compound; space group; observed; functional; formation enthalpy [eV/atom]
ZrTe2; P-3m1; formation enthalpy -294.1 kJ/mol (powder, 298.15 K, fluorine combustion calorimetry); vdW-DF3-opt2; -0.90
La3Ba5Te8; R-3m; -; r²SCAN+rVV10; -1.98
BeHg3Se4; I-42m; -; HSEsol; -0.46
AlZr2Ge; Amm2; -; r²SCAN; -0.78
Zr3ScO; Pm-3m; -; r²SCAN; -1.15
Cd2SbTe; P-6m2; -; r²SCAN+rVV10; -0.10
Zn2Cu15Sr2; R-3m; -; r²SCAN; -0.04
SnTe; Pnma; SnTe (NaCl structure (B1), Fm-3m): formation enthalpy -61.2 kJ/mol (298 K); rev-vdW-DF2; -0.28
VAcO4; P21/c; -; r²SCAN+rVV10; -3.36
La7GeP5; Cmcm; -; r²SCAN+rVV10; -1.59
Ta3Ti5Sr3LiO21; Cmc21; -; r²SCAN; -3.28
FeTi5Sb2; I4/mcm; -; r²SCAN; -0.44
Mo2Fe2MgO8Cl2; C2/m; -; r²SCAN; -1.97
LaCuSi; P63/mmc; -; r²SCAN; -0.67
rock-salt RaS; -; -; r²SCAN+rVV10; -2.29
Nb8PbO14; Pbam; -; r²SCAN; -2.56
spinel Cr2MgO4; -; formation enthalpy -418.54 kcal/mol (298 K); r²SCAN; -2.66
Ga2Sr3O6; I4/mmm; -; HSEsol; -2.57
In2Ge2O7; Fd-3m; -; HSE06; -1.66
Sn4Ni4Ca3; I-43m; -; r²SCAN; -0.46
Cd4CsP3; P4/mmm; -; r²SCAN+rVV10; -0.29
Ir3Ge7; Im-3m; -; PBEsol; -0.32
ZnSiSb2; I-42d; -; r²SCAN; -0.03
ScVP; Pnma; -; r²SCAN; -1.17
Sr7W4O19; C2/m; -; r²SCAN+rVV10; -3.01
AlCuSiSe4; I-4; -; r²SCAN; -0.65
AgAsS2; R-3; -; r²SCAN+rVV10; -0.18
Y2Pb2O7; Fd-3m; -; r²SCAN; -2.32
V2Zn2CuO8; P-1; -; r²SCAN+U; -1.95
Li2CdSnS4; Pmn21; -; r²SCAN; -1.01
Zn6Nd2Ge3; P-62m; -; r²SCAN; -0.48
ν-DyBO3; P-1; -; r²SCAN; -3.38